Computed values

## tetragonal Ir5InGa4 in #123
r2SCAN meta-GGA results
cell parameter a: 2.993 angstrom
unit-cell parameter c: 16.13 angstrom
calculated density: 15.57 g/cm³
average nearest-neighbor distance: 2.613 angstrom
minimum interatomic distance: 2.564 angstrom

## orthorhombic TiRhAs in #62, zirconium replacing titanium (Zr_Ti), 25% Zr
r2SCAN meta-GGA results
cell parameter a: 6.445 angstrom
b: 3.839 angstrom
unit-cell parameter c: 7.443 angstrom
average distance from the dopant site to its 15 nearest neighbors: 3.016 angstrom
volume change per atom: 2.749 %

## monoclinic MoNbAs3 in #12, germanium replacing arsenic (Ge_As) (next to 3 Mo and 1 Nb), 1 in 18
r2SCAN meta-GGA results
cell parameter a: 13.88 angstrom
b: 3.302 angstrom
unit-cell parameter c: 10.03 angstrom
average distance from the dopant site to its 4 nearest neighbors: 2.611 angstrom
volume change per atom: -0.527 %

## Co2PtNi3 in Amm2
DFT (PBEsol) results
cell parameter a: 4.071 angstrom
b: 2.570 angstrom
unit-cell parameter c: 13.02 angstrom

## rhombohedral Ca4Ag2ZnGa in #166
r2SCAN meta-GGA results
cell parameter a: 5.184 angstrom
unit-cell parameter c: 25.50 angstrom

## orthorhombic Al3As2Sb in #31, zinc replacing aluminum (Zn_Al) (next to 4 As), 8.33% Zn
r2SCAN meta-GGA results
cell parameter a: 4.053 angstrom
b: 12.45 angstrom
unit-cell parameter c: 5.903 angstrom
average distance from the dopant site to its 4 nearest neighbors: 2.478 angstrom
volume change per atom: -0.402 %

## hexagonal WO3 (tungsten trioxide) in #193, sulfur replacing oxygen (S_O) (next to 1 W), 1 in 18
r2SCAN meta-GGA results
cell parameter a: 7.554 angstrom
unit-cell parameter c: 7.438 angstrom
mean nearest-neighbor distance dNN of the dopant site: 2.203 angstrom
volume change per atom: 5.260 %

## BaSi4O9 in P-6c2, Ge substituting for O (2-fold site), 1 in 18
HSE06 hybrid DFT results
cell parameter a: 6.664 angstrom
unit-cell parameter c: 9.405 angstrom
average distance from the dopant site to its 2 nearest neighbors: 2.267 angstrom
volume change per atom: 4.238 %

## tetragonal CuCr2Te4 in #141
r2SCAN meta-GGA results
cell parameter a: 7.924 angstrom
unit-cell parameter c: 11.20 angstrom

## rhombohedral Au3Zn in #166, platinum replacing gold (Pt_Au) (next to 9 Au and 3 Zn), 16.7% Pt
r2SCAN meta-GGA results
cell parameter a: 2.911 angstrom
unit-cell parameter c: 26.85 angstrom
average distance from the dopant site to its 12 nearest neighbors: 2.822 angstrom
volume change per atom: -2.156 %

## trigonal HfVBr6 in #162
r²SCAN+D3(BJ) results
cell parameter a: 6.618 angstrom
unit-cell parameter c: 6.356 angstrom

## trigonal HfZrTaS6 in #156, niobium replacing tantalum (Nb_Ta), 1 in 4
r²SCAN+rVV10 results
cell parameter a: 3.561 angstrom
unit-cell parameter c: 17.65 angstrom
average distance from the dopant site to its 6 nearest neighbors: 2.526 angstrom
volume change per atom: 0.184 %

## scheelite lutetium orthovanadate, lanthanum replacing vanadium (La_V), 25% La
r2SCAN meta-GGA results
cell parameter a: 5.275 angstrom
unit-cell parameter c: 10.86 angstrom
average distance from the dopant site to its 4 nearest neighbors: 2.327 angstrom
volume change per atom: 11.15 %

## monoclinic Al5N4As in #8, indium replacing aluminum (In_Al) (next to 4 N), 1 in 15
r2SCAN meta-GGA results
cell parameter a: 5.623 angstrom
b: 16.79 angstrom
unit-cell parameter c: 3.240 angstrom
average distance from the dopant site to its 4 nearest neighbors: 2.153 angstrom
volume change per atom: 3.200 %

## rhombohedral GdTlS2 in #166
DFT (PBEsol) results
cell parameter a: 4.008 angstrom
unit-cell parameter c: 22.05 angstrom
measured: a = 4.048, c = 22.4 Å (diffraction)

## tetragonal MoP (molybdenum phosphide) in #109
r2SCAN meta-GGA results
cell parameter a: 3.211 angstrom
unit-cell parameter c: 11.21 angstrom
calculated density: 7.293 g/cm³
average nearest-neighbor distance: 2.450 angstrom
minimum interatomic distance: 2.450 angstrom
measured: MoP (hexagonal, P-6m2): density = 7.34 g/cm³ (298 K)

## Sc2Se3 in C2/c
r2SCAN meta-GGA results
cell parameter a: 6.745 angstrom
b: 11.49 angstrom
unit-cell parameter c: 6.635 angstrom

## cubic BaCaZnIn in #216
r2SCAN meta-GGA results
cell parameter a: 7.983 angstrom

## monoclinic PtPdTeSe3 in #7
DFT (PBEsol) results
cell parameter a: 7.431 angstrom
b: 5.905 angstrom
unit-cell parameter c: 6.031 angstrom

## tetragonal AgGa3As2Se2 in #115
r2SCAN meta-GGA results
cell parameter a: 3.995 angstrom
unit-cell parameter c: 11.96 angstrom

## orthorhombic In4Se3S in #44, arsenic replacing selenium (As_Se) (site 1 of 3), 1 in 12
r²SCAN+D3(BJ) results
cell parameter a: 4.013 angstrom
b: 32.84 angstrom
unit-cell parameter c: 6.950 angstrom
average distance from the dopant site to its 3 nearest neighbors: 2.575 angstrom
volume change per atom: -0.546 %

## hexagonal RhAl2 in #189
r2SCAN meta-GGA results
cell parameter a: 7.110 angstrom
unit-cell parameter c: 2.931 angstrom

## β-lead(II) oxide in #57
r²SCAN+rVV10 results
cell parameter a: 5.922 angstrom
b: 5.503 angstrom
unit-cell parameter c: 4.721 angstrom
calculated density: 9.636 g/cm³
average nearest-neighbor distance: 2.233 angstrom
average bond length from Pb to its 4 closest atoms: 2.359 angstrom
measured: a = 5.876 Å (diffraction, on the paper's own axes), density = 9.6 g/cm³ (β, orthorhombic (massicot))

## PdZn3 in I4/mmm
r2SCAN meta-GGA results
cell parameter a: 3.712 angstrom
unit-cell parameter c: 8.055 angstrom